Calculated properties

formula  space group  case  theory  remark  result  experimental value
Ti2Ni2Cu2Al9  P3m1  -  PET-OMat-S (machine-learned potential)  -  bulk elastic modulus 104 GPa  -
SrHfH6  C2/m  -  PET-MAD-S 1.6 (machine-learned potential)  without LO-TO splitting  highest phonon wavenumber at q = 0 (without LO–TO splitting) 1361 cm-1  -
orthorhombic SiSe2  -  -  CHGNet 0.3.0+D3(BJ) (machine-learned potential)  without LO-TO splitting  highest phonon wavenumber at q = 0 (without LO–TO splitting) 427 cm-1  highest zone-centre phonon = 515 cm⁻¹ (bulk chain structure of edge-sharing tetrahedra, Raman)
Na3SbAs2Br2  Fmm2  with the lattice vectors of Na3SbAs2I2  PBEsol  -  average distance from each atom to its closest neighbor 2.816 Å; average distance from the Br site to its 6 nearest neighbors 3.195 Å  -
V6FeAu  Pm-3  -  SCAN  -  average volume per atom 13.1 Å^3/atom  -
double perovskite Ba2CaWO6  Fm-3m  (001) plane strained biaxially by +0.8%  LDA  -  computed minimum vertical band gap 2.788 eV  unstrained Ba2CaWO6 (I4/m): optical gap = 3.6 eV (at room temperature, from the onset of optical absorption)
ScInSiGeO7  P1  +2.4% biaxial strain in the (001) plane  PBEsol  -  ΔE vs. the undeformed cell 8.803 meV/atom; average in-plane normal stress (+ tensile, − compressive) 4.704 GPa  -
SrBaMn2O5  Pmmm  -  PBE  doubtful: it includes the strain energy of another functional's geometry  ΔEf -2.21 eV atom⁻¹  -